Calculated properties

monoclinic CsAlS2 (cesium aluminum sulfide) [C2/c] / DFT-r2SCAN / energy of formation -1.56 eV per atom
cubic Th3Co3Sb4 (thorium cobalt antimonide) [I-43d] / r2SCAN+rVV10 / volume 22.1 Å³ per atom [observed: volume 21.93 Å³/atom (diffraction)]
triclinic Sr5Nb2O10 (strontium niobium oxide) [P1] / r2SCAN+rVV10 / energy of formation -3.20 eV per atom
monoclinic Li3Mo4N16Si4Ti3 [P2/m] / DFT-r2SCAN / volume 9.9 Å³ per atom
monoclinic VS3 (vanadium sulfide) [P2_1/m] / r2SCAN+rVV10 / density 3.43 g/cm³ / energy above competing phases 23 meV/atom / cohesive energy 4.33 eV/atom
rhombohedral Zr-Pd-Cu-Pb compound Zr13Pd11Cu2Pb13 [R3] / DFT-r2SCAN / density 10.00 g/cm³ / energy above competing phases 26 meV/atom / cohesive energy 4.74 eV/atom / states at Fermi level 0.22 per eV per atom
tetragonal B2C2Ca [I4/mcm], bands: hse06, direction: fastest, kelvin: 300, field: 100, length: 50 / ensemble Monte Carlo (on r2SCAN's valleys corrected by HSE06) (remark: with couplings borrowed from higher states, still rising where the simulation ends) / maximum drift velocity of electrons 1.72 10⁷ cm/s
Sc5Ni2Sb [I4/mcm] / DFT-r2SCAN / shear modulus 24 GPa / Young's modulus 66 GPa